Calculated properties

We ran GGA-PBEsol on tetragonal Ba2Y2O5 (space group P4/mmm, No. 123) and found that its E_form is -3.2 eV per atom.

When trigonal HgSnSe (space group P3m1, No. 156) is calculated with OFR2, the E_form is -0.2 eV per atom.

We ran GGA-PBEsol on trigonal Mn2RuC6As6 (space group P-31m, No. 162) (remark: not the ground state) and found that its E_form is 1.4 eV per atom.

When orthorhombic TaCoSi (space group Pnma, No. 62) is calculated with r²SCAN, the E_form is -0.7 eV per atom.

We ran r²SCAN on orthorhombic ordered NbSe0.5S0.5 (space group Fmm2, No. 42) and found that its E_form is -0.9 eV per atom.

We ran r2SCAN+rVV10 on tetragonal Mo2RhCo (space group P4/mmm, No. 123) and found that its E_form is 0.0 eV per atom.

When NbMn3Te4 (space group P-43m) is calculated with HSE06 (remark: doubtful: it includes the strain energy of another functional's geometry), the E_form is -0.5 eV per atom.

We ran r²SCAN on tetragonal Lu4ScTl5 (space group P4/mmm, No. 123) and found that its E_form is -0.3 eV per atom.

When Sn4S7Te (space group P3m1) is calculated with LDA (remark: doubtful: it includes the strain energy of another functional's geometry), the E_form is -0.2 eV per atom.

We ran r²SCAN on monoclinic WO3 (tungsten trioxide) (space group P21/c, No. 14) and found that its E_form is -2.3 eV per atom. In experiments on WO3 (α), the formation enthalpy is -848 kJ/mol, or -2.197 eV/atom (298 K).

When tetragonal LiBSe2 (space group I-42d, No. 122) is calculated with SevenNet-l3i5 (machine-learned potential), the E_form is -0.6 eV per atom.

We ran r²SCAN on cubic NaC (sodium carbide) (space group Fm-3m, No. 225) and found that its E_form is 2.5 eV per atom. In the lab, NaC (I41/acd) shows a formation enthalpy of 8.59 kJ/mol, or 0.0445 eV per atom (at 298 K, from a table of selected values).